Calculated properties

compound  space group  case  method  atomic volume [Å3/atom]  measured
W₃S₂Se₄  P3m1, #156  under uniaxial strain of +0.5% in the [112̄0] direction  HSE06+D3  20  -
ZnSbP  P3m1, #156  -  TM  19  -
Sn2W2S3Se5  P3m1  -  rev-vdW-DF2  22  -
Ag₂SrSnSe₄  I4̄2m, #121  -  WC  26  -
InB₄N₅  Imm2, #44  -  GGA-PBEsol  7  -
Sc4RuCo  I422  at 4 GPa  r²SCAN+SOC  18  -
ZnN₆  C2, #5  -  GGA-PBEsol  14  -
Y₃Sc₂SiTe₅  C2/m, #12  ε_biax = -1.6% in the (010) plane  GGA-PBEsol  28  -
Li2Ge2S3  C2/m  -  r²SCAN  20  -
CsTlSe  P4/nmm, #129  -  rMS-RPBEl  42  -
NiWP₂  P6₃/mmc, #194  -  HSE12s  13  -
Zr₄Ga₂S  C2/m, #12  -  r²SCAN  20  -
KMgBi  P4/nmm  -  r²SCAN  34  -
CsH  Pm-3m  +3% biaxial strain in the (111) plane  GGA-PBEsol  27  unstrained CsH (Fm-3m): volume = 32.40 Å³/atom (diffraction)
ThNF  R-3m  -  HSE  16  -
rhombohedral Bi₂Se₃  -  under uniaxial strain of -1% in the [112̄0] direction  PET-OMat-S+D3(BJ) (machine-learned potential)  28  unstrained Bi2Se3 (R-3m): volume = 28.38 Å³/atom (diffraction)
ScRuZn₅  P4/mmm, #123  -  vdW-DF2  18  -
C18H16N2O4  P-1  -  r²SCAN+D3(BJ)  9  volume = 9.92 Å³/atom (293 K, diffraction)
AuNi₂Sn₃  P6₃/mmc, #194  -  GGA-PBEsol  18  -
NbSn2S5Se  P3m1  -0.75% uniaxial strain along [11-20]  rev-vdW-DF2  22  -
CsNa₂Sb  R3m, #160  -  GGA-PBEsol  42  -
ZrSPo  Pnma, #62  -  PET-MAD-S 1.6+D3(BJ) (machine-learned potential)  28  -
HfNi₄Hg  F4̄3m, #216  -  HISS+SOC  13  -
Ba₂Sc₂O₅  P4/mmm, #123  at p = 20 GPa  r²SCAN  14  -